crystal  symmetry  case  experiment  theory  remark  result
Bi-I  -  P = 1.5 GPa  -  DFT (PBE)  doubtful  density of states within about 0.2 eV of the Fermi energy 0.068 states/eV per atom; direction-averaged ω_p 2.118 eV; ħω_p,ab 2.288 eV; ħω_p,c 1.730 eV; ⟨ρλ⟩ (orientational average) 86.57 10⁻¹⁶ Ω m²; ρ_0λ within the basal plane 75.98 10⁻¹⁶ Ω m²
monoclinic YGaAl4N6  Cm, No. 8  +1% isotropic strain within the (001) plane  -  GLLB-SC  -  calculated energy band gap 4.60 eV
Cu2NiAg  R3m  -  -  EAM (force field)  -  frequency of the lowest Γ-point optical mode (negative values denote imaginary frequencies) 53.59 cm^-1
cubic CoNiO2  Fd-3m, No. 227  -  -  DFT (PBE)  doubtful  density 7.011 g/cm3; average nearest-neighbor distance 2.034 Å; lattice parameter a 8.277 Å; average nearest-neighbor distance at the 6-coordinate Co site 1.997 Å
rhombohedral ordered Mg0.5Cd0.5Te  R3m, No. 160  -  -  SevenNet-l3i5 (machine-learned potential)  -  E_form -0.68 eV/atom
AlB2-type CrB2  -  P = 16 GPa  CrB2 (P6/mmm) at ambient pressure: volume = 7.82 Å³/atom (diffraction)  MACE-MPA-0 (machine-learned potential)  -  average volume per atom 7.1 Å^3/atom
tetragonal Ir5Sn7  I4mm, No. 107  under uniaxial strain of +3% in the [001] direction  -  DFT (PBE)  -  average transverse strain -0.701 %
trigonal RbTlSnF6  P3m1, No. 156  -  -  DFT (PBE)  doubtful  m_h* (harmonic average over directions) 2.008 m0
cubic In3BP4  P-43m, No. 215  -  -  GFN1-xTB (tight binding)  -  average volume per atom 22.4 Å^3/atom
trigonal MgSnN2  P3m1, No. 156  -  -  PBEsol+D3  doubtful: it includes the strain energy of another functional's geometry  E_form -0.39 eV/atom
rhombohedral Sc4YAl2N7  R3m, No. 160  -  -  DFT (PBE)  -  E_form -1.58 eV/atom
monoclinic InB5N4As2  Cm, No. 8  constrained to the InB5N4P2 lattice  -  DFT (PBE)  -  calculated energy band gap 0.00 eV
orthorhombic NiCu  Fdd2, No. 43  -  -  DFT-LDA  -  net magnetization 0.05 μ_B/atom
CsCl-type TiRu  -  +1.6% isotropic strain within the (110) plane  -  r2SCAN meta-GGA  without LO-TO splitting  maximum zone-center phonon frequency (no LO-TO splitting) 225 cm^-1
orthorhombic W2Ti2Si3Ge  Pmm2, No. 25  +1% isotropic strain within the (010) plane  -  revPBE  -  density of states within about 0.2 eV of the Fermi energy 0.445 states/eV per atom; strain energy 2.102 meV atom⁻¹; mean in-plane stress σ_∥ (positive = tensile) 2.124 GPa
trigonal Al3N2P  P3m1, No. 156  -  -  PET-OMat-S (machine-learned potential)  without LO-TO splitting  maximum zone-center phonon frequency (no LO-TO splitting) 764 cm^-1